Q: What does PBE+D3(BJ) give for Ag₄ClI₃ (P3m1, #156)?
A: The elastic stiffness coefficient c13 is 12.14 GPa, the elastic stiffness coefficient c33 is 28.30 GPa and the elastic stiffness coefficient c44 is 6.00 GPa.

Q: What does GGA-PBEsol give for L10 NiPt (P4/mmm, #123)?
A: The elastic stiffness coefficient c13 is 199.3 GPa, the elastic stiffness coefficient c33 is 306.3 GPa, the elastic stiffness coefficient c44 is 136.4 GPa, the largest local spin magnetic moment μ_spin is 0.645 μB, the polycrystalline transverse sound velocity is 2.507 km s⁻¹ and the elastic-constant Debye temperature TD is 357.1 K.
When Ni0.5Pt0.5 (alloy, Fm-3m) is measured, the ordered moment is 0.28 μB (for Ni, magnetic diffuse neutron scattering).